Simulation summary

Experimentally, CoAl2O4 (Fd-3m) has a band gap of 3.9 eV (powder, nanostructure, diffuse reflectance).
Q: What does GGA-PBE give for CoAl₂O₄ spinel?
A: The calculated band gap is 1.10 eV.

Q: What does PBE0@PBE give for YLuTa₂O₈ (C2, no. 5) (+3% uniaxial strain along [010], other dimensions held)?
A: The calculated band gap is 6.72 eV.